Task: estimate the SevenNet-l3i5 (machine-learned potential) result for Co₃IrGeSi₃ (#146).
Answer: arithmetic mean of the Voigt and Reuss shear moduli 59.39 GPa, Hill-averaged Young's modulus 158.7 GPa, c11 236.7 GPa, c12 105.9 GPa, c13 123.6 GPa and c33 284.5 GPa

Task: estimate the SevenNet-l3i5 (machine-learned potential) result for Al₂RhRu (#6).
Answer: bulk modulus K 197 GPa

Q: What does MACE-MPA-0 (machine-learned potential) give for V₂NbTaO₁₀ (#6) (+2% uniaxial strain along [010])?
A: The cell volume per atom is 13.7 Å³ per atom.

Task: estimate the PBEsol result for Ta₂Si (#164).
Answer: density of states within about 0.2 eV of the Fermi energy 0.421 states/eV per atom, mean Fermi speed 4.798 10⁵ m/s, orientationally averaged unscreened plasma frequency 4.525 eV, in-plane Drude plasma frequency 4.779 eV, c-axis Drude plasma frequency 3.968 eV and ρ0λ averaged over transport directions 14.74 10⁻¹⁶ Ω m²

Q: What does PBE give for Sc5In2N7 (I4/mmm) (+1.5% uniaxial strain along [001], other dimensions held)?
A: The strain energy Es is 2.270 meV atom⁻¹ and the uniaxial stress (tension positive) is 4.203 GPa.

Task: estimate the PET-OMat-S (machine-learned potential) result for PbSnGe₂Si₁₆ (#6) (+4.5% biaxial strain in the (001) plane).
Answer: cell volume per atom 23.8 Å³ per atom

Task: estimate the AM05 result for Ga4NAs2Sb (Pmm2).
Answer: density of states within about 0.2 eV of the Fermi energy 0.134 states/eV per atom

Q: What does PBE give for SnSiO4 (Cmmm) (+0.8% biaxial strain in the (001) plane)?
A: The cell volume per atom is 10.3 Å³ per atom.

Q: What does PBE give for Ga₁₃Nb₅ (#65) (-3% uniaxial strain along [001])?
A: The cell length a is 3.851 Å, the unit cell dimension b is 40.92 Å, the length of lattice vector c is 3.685 Å, the calculated density is 7.840 g/cc, the average nearest-neighbor distance ⟨dNN⟩ is 2.667 Å and the minimum distance from Ga to its nearest neighbors is 2.624 Å.
Experiment gives Ga13Nb5 (Cmmm) a = 3.778, b = 40.335, c = 3.778 Å (diffraction, on the paper's own axes).

Task: estimate the PBE result for BaSrHf2O6 (P4/mmm) (+1.6% biaxial strain in the (001) plane).
Answer: cell length a 4.232 Å, length of lattice vector c 8.271 Å, calculated density 7.598 g/cc, average nearest-neighbor distance ⟨dNN⟩ 2.261 Å, minimum distance from Hf to its nearest neighbors 2.044 Å and largest Hf–ligand distance in the first coordination shell 2.116 Å

Q: What does r2SCAN give for Ag2Mn2O3 (P43212)?
A: The net magnetic moment μ is 0.00 μB/atom.

Q: What does PBE0@PBE give for Sn₂GeSiO₈ (#65)?
A: The calculated smallest direct gap is 4.017 eV.

Task: estimate the PBEsol result for ordered AlP₀.₅As₀.₅ (#160).
Answer: cell volume per atom 21.7 Å³ per atom

Task: estimate the PBEsol result for CuCdAuLa (#216) (at 8 GPa).
Answer: cell volume per atom 19.5 Å³ per atom

Task: estimate the PBE result for ZnSiO₃ (#155) (+1.2% uniaxial strain along [0001]).
Answer: strain energy Es 1.376 meV atom⁻¹ and uniaxial stress (tension positive) 4.353 GPa

Q: What does rSCAN give for Cs3MoF6 (Fm-3m) (at 15 GPa)?
A: The largest single-site spin moment (m_max) is 2.572 Bohr magnetons.

Task: estimate the PBEsol result for a 2D slab of ordered W₀.₅Mo₀.₅Se₂ (+3.6% uniaxial strain in its plane, at right angles to a shortest lattice vector).
Answer: E_vac − E_VBM 5.32 eV

Task: estimate the PBE result for BaTiO2 (R3m).
Answer: calculated density 4.912 g/cc, average nearest-neighbor distance ⟨dNN⟩ 2.081 Å, cell length a 3.578 Å, length of lattice vector c 19.86 Å and average nearest-neighbor distance at the 4-coordinate Ti site 2.014 Å

Q: What does PBE give for ScCu2GaO4 (P-3m1) (+3% biaxial strain in the (0001) plane)?
A: The conduction-band effective mass is 0.45 mₑ.

Q: What does LDA give for CuIr (#187) (remark: without LO-TO splitting)?
A: The highest phonon wavenumber at q = 0 (without LO–TO splitting) is 256 cm-1.

Task: estimate the PBEsol result for Cd₂AsI (#187).
Answer: density of states within about 0.2 eV of the Fermi energy 0.248 states/eV per atom and mean Fermi speed 5.181 10⁵ m/s

Q: What does PBEsol give for MoAlN₂ (#164)?
A: The min. optical phonon freq. at Γ (imag. as negative) is 238.0 cm-1.

Q: What does GFN1-xTB (tight binding) give for ordered Ga₀.₂Al₀.₈As (#8) (-1% uniaxial strain along [001])?
A: The strain energy Es is 0.665 meV atom⁻¹ and the uniaxial stress (tension positive) is -0.961 GPa.

Task: estimate the vdW-DF result for CaF2-type CoSi₂.
Answer: calculated bandgap 0.00 eV